formula; space group; system; functional; remark; volume [Å³ per atom]; experiment
MoWS4; P-6m2; -1% biaxial strain in the (0001) plane; PBE+D3(BJ); -; 17; -
Sc₃Ga₂N₅; C2/m, no. 12; -1.5% (001) biaxial strain; DFT (PBEsol); -; 10; -
TiSi₃O₈; P3m1, no. 156; -; r2SCAN+rVV10; -; 19; -
AuTe₂I; Pmma, no. 51; uniaxial strain ∥ [010]: -1.6%; PET-OMat-S (machine-learned potential); -; 32; unstrained AuTe2I (Pmma): volume 30.24 Å³/atom (diffraction)
Co₃Pd; Imm2, no. 44; -2.4% (010) biaxial strain; PET-OMat-S (machine-learned potential); -; 12; -
Mn2NiMgAl4; Pmmm; -; PET-OMat-S (machine-learned potential); -; 14; -
HfOS; P4̄m2, no. 115; -; DFT-LDA; doubtful: it relaxed to a cell whose proportions differ from the given one's by over 8%; 18; -
OsRuAl₄; C2/m, no. 12; -; DFT (PBE); -; 14; -
NaPt₃Al; P6/mmm, no. 191; -; r2SCAN meta-GGA; -; 17; -
Zn₂Sn₂GeO₈; C2/m, no. 12; -; MACE-MPA-0 (machine-learned potential); -; 13; -
Pb₂TiSnO₆; P4mm, no. 99; -1% (001) biaxial strain; MACE-MPA-0 (machine-learned potential); doubtful: it relaxed to a cell whose proportions differ from the given one's by over 8%; 15; -
Heusler MnCo₂Si; Fm3̄m, no. 225; -; DFT (PBE); -; 11; volume 11.09 Å³/atom (diffraction)
Ti3TaCo8; R3m; -; DFT (PBEsol); -; 12; -
InGaSSe; P3m1, no. 156; +1.5% (0001) biaxial strain; PET-OMat-S+D3(BJ) (machine-learned potential); -; 26; -
VW₇N₈; P3m1, no. 156; -; SevenNet-0 (machine-learned potential); -; 10; -
HfTiMo₂Si₈; Pm, no. 6; -1.6% (100) biaxial strain; DFT (PBEsol); -; 14; -
CoNi₃Ge₂Si₂; Pm, no. 6; -; PET-OMat-S (machine-learned potential); -; 13; -
Ga3SeS2; C2/m; +1.6% biaxial strain in the (010) plane; PET-MAD-S 1.6+D3(BJ) (machine-learned potential); -; 23; -
RuCoAl₂; P4/mmm, no. 123; -1.6% (001) biaxial strain; r2SCAN meta-GGA; -; 12; -
MgVO₃; Cmcm, no. 63; -; r2SCAN meta-GGA; -; 14; MgVO3 (Cmmm): volume 13.88 Å³/atom (diffraction)
TiTa₂CN₂; P3̄m1, no. 164; -; PET-OMat-S (machine-learned potential); -; 11; -
Hf₃N₄; I4̄3d, no. 220; -; DFT (PBEsol); -; 15; -
Mg₃ZnTe₄; R3̄m, no. 166; -; DFT (PBEsol); -; 25; -
ZrSnSe₄; Cmmm, no. 65; pressure: 4.5 GPa; DFT (PBEsol); -; 25; -